HSE06 predicts that orthorhombic ZnHgSeTe (space group Pmm2) has a calculated smallest direct gap of 0.684 eV.

PBEsol gives hexagonal MoCoAs2 (space group P63/mmc) a density of states within about 0.2 eV of the Fermi level of 0.502 states/eV per atom, a shear modulus (Hill average) of 102.7 GPa, a Young's modulus (Hill average) of 261.9 GPa, an elastic constant C11 of 281.7 GPa, an elastic constant C12 of 132.3 GPa and an elastic constant C13 of 145.5 GPa.

TASK gives cubic CoRu7 (space group Fm-3m) a density of states within about 0.2 eV of the Fermi level of 0.988 states/eV per atom.

r²SCAN gives monoclinic Ni5CoFe6 (space group P2/m) (at 3 GPa) a net moment of 1.78 μB per atom.

MS2 predicts that tetragonal Co3Zr2Y (space group P4/mmm) (remark: doubtful) has a net moment of 0.41 μB per atom.

optPBE-vdW gives monoclinic SnAg2SrS3Se (space group P21) (remark: doubtful: it includes the strain energy of another functional's geometry) an energy relative to the P1 order of -0.967 meV/atom.

PBEsol predicts that monoclinic Bi2MgO6 (space group C2/m) has a volume of 12.0 Å³ per atom.

optB86b-vdW gives Au3Zn (space group Immm) (on the lattice of Au3Al) a density of states within about 0.2 eV of the Fermi level of 0.264 states/eV per atom and a mean Fermi velocity of 10.86 10⁵ m/s.

MS-B86bl gives tetragonal CoVNaP2 (space group I-4m2) a net moment of 0.31 μB per atom.

rSCAN predicts that stannite Cu2ZnGeS4 (space group I-42m) (+3% uniaxial strain along [001], other dimensions held) has a calculated smallest direct gap of 0.741 eV. Experiment gives unstrained Cu2ZnGeS4 (stannite, I-42m) a band gap of 2.25 eV (300 K, direct).

BLYP predicts that orthorhombic InAgCu7 (space group Imm2) (remark: doubtful: it includes the strain energy of another functional's geometry) has an energy of formation of 0.12 eV per atom.

RPA@r²SCAN predicts that hexagonal MoTi4CN2 (space group P-6m2) has an energy of formation of -1.02 eV per atom.

SevenNet-0 (machine-learned potential) predicts that monoclinic AuAgCu8 (space group P2/m) has a volume of 13.3 Å³ per atom.

PET-OMAD-S (machine-learned potential) predicts that trigonal SnIn2Au2 (space group P-3m1) has a shear modulus (Hill average) of 6.01 GPa, a Young's modulus (Hill average) of 17.49 GPa, an elastic constant C11 of 83.50 GPa, an elastic constant C12 of 69.85 GPa, an elastic constant C13 of 54.91 GPa and an elastic constant C33 of 77.24 GPa.

EAM (force field) predicts that TiAl3-type Pd3Ta has a volume of 15.7 Å³ per atom. Experimentally, it has a volume of 15.01 Å³/atom (diffraction).

r²SCAN predicts that hexagonal Cu3Co2Hf3 (space group P-62m) has a density of states within about 0.2 eV of the Fermi level of 0.722 states/eV per atom.

HSE06+D3 gives orthorhombic NbOBr3 (niobium oxide tribromide) (space group Aem2) a calculated smallest direct gap of 3.142 eV and a hole mass (harmonic mean over directions) of 2.782 m_e.

r²SCAN+rVV10 gives trigonal SiBi4Te7 (space group P-3m1) (+0.75% biaxial strain in the (0001) plane) a volume of 33.5 Å³ per atom.

MACE-MPA-0 (machine-learned potential) gives rhombohedral Ag2BaSi (space group R3m) (remark: without LO-TO splitting) a top optical phonon of 182 cm⁻¹.

r²SCAN gives monoclinic La4SbP2Se (space group P2/m) a volume of 29.8 Å³ per atom.

r²SCAN gives Zr2Ti3Ge4 (space group P21/c) (at 4 GPa) a volume of 16.6 Å³ per atom.

HSE06 gives tetragonal Sc2Sr2BaO6 (space group I4/mmm) a calculated smallest direct gap of 3.382 eV and a hole mass (harmonic mean over directions) of 1.282 m_e.

r²SCAN predicts that tetragonal Zn4Cu4Pd4Ti2ZrHf (space group I-42m) has a volume of 14.8 Å³ per atom.

MEAM (force field) predicts that CrNi7 (space group P4/mmm) has a shear modulus (Hill average) of 85.15 GPa, a Young's modulus (Hill average) of 221.7 GPa, an elastic constant C11 of 328.5 GPa, an elastic constant C12 of 78.05 GPa, an elastic constant C13 of 153.0 GPa and an elastic constant C33 of 251.6 GPa.